Simulation summary

Q: What does PBE give for the (100) surface plane of PtNi2 (Immm) (film thickness 5.3 Å)?
A: The average nearest-neighbor distance is 2.499 angstrom, the distance between the top and bottom atomic planes of the slab is 3.774 angstrom and the shortest nearest-neighbor distance is 2.490 angstrom.

Task: estimate the r2SCAN result for the (10-11) surface plane of tellurium-I (film thickness 9.5 Å) (remark: doubtful: it includes the strain energy of another functional's geometry).
Answer: surface energy σ 0.22 J m-2

Task: estimate the PBE result for bismuth substituting for tin (Bi_Sn) (next to 3 Ge and 1 Sn) in Sn3Ge2Si (P3m1) (1/12 substitution).
Answer: lattice constant a 4.382 angstrom, unit-cell parameter c 10.73 angstrom, doped-site bond distance d_avg, averaged over the 4 nearest neighbours 2.851 angstrom and relative change in mean atomic volume 2.023 %

Q: What does PBE give for the (010) surface plane of hafnium orthosilicate (Cmmm) (film thickness 9.8 Å)?
A: The average nearest-neighbor distance is 1.870 angstrom, the distance between the top and bottom atomic planes of the slab is 8.965 angstrom and the shortest nearest-neighbor distance is 1.736 angstrom.

Q: What does rev-vdW-DF2 give for TiOBr (Pmmn)?
A: The ΔEf is -2.39 eV atom⁻¹.

Task: estimate the PBEsol result for the (001) surface plane of Sc2GaN3 (I4/mmm) (film thickness 6.6 Å).
Answer: ionization potential 3.47 eV

Task: estimate the PBE result for MnWSi2 (Amm2) (remark: doubtful: it includes the strain energy of another functional's geometry).
Answer: ΔEf 0.00 eV atom⁻¹

Q: What does PBE give for a neutral hydrogen interstitial (H_i) in Li3Pb (Fm-3m) (32 atoms per supercell)?
A: The density of states within about 0.4 eV of the Fermi energy is 0.305 states/eV per atom.

Task: estimate the PBE result for manganese substituting for cadmium (Mn_Cd) in cadmium sulphide (I-4m2) (25% Mn doping, +2% biaxial strain in the (001) plane).
Answer: total spin magnetic moment of the cell 5 μ_B and largest single-site spin moment (m_max) 4.097 μ_B

Q: What does rVV10 give for SnGeSeTe (Pm)?
A: The mean bond length at the Te site for 3-fold coordination is 2.921 angstrom.

Task: estimate the PBE result for the (11-20) surface plane of Ga2AlP3 (P3m1) (film thickness 3.9 Å).
Answer: electron affinity χ 3.76 eV

Q: What does r2SCAN give for the (100) surface plane of NiFe (C2) (film thickness 6.0 Å)?
A: The computed energy gap is 0.00 eV.

Q: What does PBE give for D022 TiAl3 (I4/mmm)?
A: The density of states within about 0.2 eV of the Fermi energy is 0.440 states/eV per atom and the avg. Fermi velocity vF is 4.575 10⁵ m/s.

Q: What does r2SCAN+rVV10 give for the (110) surface of MnCo2Ni (Pmm2) (8.2 Å film) (remark: doubtful: it includes the strain energy of another functional's geometry)?
A: The surface energy σ is 2.31 J m-2.

Q: What does vdW-DF-cx give for the (010) surface plane of beta-silver(I) telluride (film thickness 9.1 Å) (remark: doubtful: it includes the strain energy of another functional's geometry)?
A: The surface energy σ is 0.48 J m-2.

Q: What does HSEsol give for a two-dimensional structure of ScHO2 (Cmc21) (number of layers: 1)?
A: The computed lowest direct band-gap energy E_dir is 5.336 eV.

Task: estimate the PBE0@PBE result for the (110) surface plane of boron nitride (F-43m) (film thickness 9.0 Å).
Answer: ionization potential 7.96 eV

Q: What does PBE+D3(BJ) give for HfSnS2Se2 (C2/m)?
A: The lattice constant a is 13.57 angstrom, the b-axis length is 3.679 angstrom, the unit-cell parameter c is 6.476 angstrom, the ρ is 6.028 g/cm^3, the average nearest-neighbor distance is 2.605 angstrom and the conventional unit-cell parameter β is 117.8 deg.

Q: What does LDA give for the (11-20) surface plane of ScCoTeSe (P3m1) (film thickness 7.4 Å)?
A: The work function φ is 4.56 eV.

Task: estimate the r2SCAN+rVV10 result for the (11-20) surface plane of Zr2Rh2BiSb (R3m) (film thickness 9.0 Å) (remark: doubtful: it includes the strain energy of another functional's geometry).
Answer: surface energy σ 1.78 J m-2

Task: estimate the PBE result for the (001) surface of ZrRuP (Pnma) (14.6 Å film).
Answer: work function φ 2.94 eV

Task: estimate the PBEsol result for the (111) surface plane of CaF2-type cobalt disilicide (film thickness 15.4 Å).
Answer: work function φ 5.15 eV
Experimentally, CoSi2 (Fm-3m) has a work function of 4.55 eV (polycrystal).

Q: What does vdW-DF-C09 give for the (110) surface plane of zinc blende boron phosphide (film thickness 16.1 Å) (remark: doubtful: it includes the strain energy of another functional's geometry)?
A: The surface energy σ is 2.41 J m-2.

Task: estimate the r2SCAN result for lithium nitride hydride (I41/a).
Answer: volume 9.6 Å³ per atom
As measured, it has a volume of 9.79 Å³/atom (293 K, diffraction).

Task: estimate the HSE03 result for the (110) surface plane of Nb4CrN5 (I4/mmm) (film thickness 8.6 Å) (remark: not the ground state).
Answer: largest single-site spin moment (m_max) 2.731 μ_B

Q: What does r2SCAN give for Ge2SnN4 (Pm) (remark: doubtful)?
A: The hole effective mass (harmonic mean over directions) is 3.189 m0.

Task: estimate the PBE result for a neutral Si vacancy (next to 4 Ni) in CoNi2Si6 (P-3m1) (36-atom cell, from the pure elements) (remark: doubtful).
Answer: defect formation enthalpy ΔHf 1.11 eV

Q: What does mBJ give for Bi2FeAlO6 (R3) (remark: not the ground state)?
A: The largest single-site spin moment (m_max) is 4.126 μ_B.

Q: What does PET-OMat-S+D3(BJ) (machine-learned potential) give for Cd2Zn3S4Se (R3m)?
A: The elastic stiffness coefficient c44 is 19.07 GPa.

Task: estimate the PBEsol result for the (100) surface of AlBP2 (C2/m) (11.7 Å film).
Answer: density of states within about 0.2 eV of the Fermi energy 0.217 states/eV per atom

Q: What does r2SCAN give for the (001) surface plane of B-tantala (film thickness 8.0 Å)?
A: The surface energy σ is 1.72 J m-2.

Q: What does MS2 give for 3R-niobium disulphide (R3m) (remark: doubtful: it includes the strain energy of another functional's geometry)?
A: The ΔEf is -1.12 eV atom⁻¹.
As measured, NbS2 (phase not stated) has a formation enthalpy of -356 kJ/mol (298.15 K).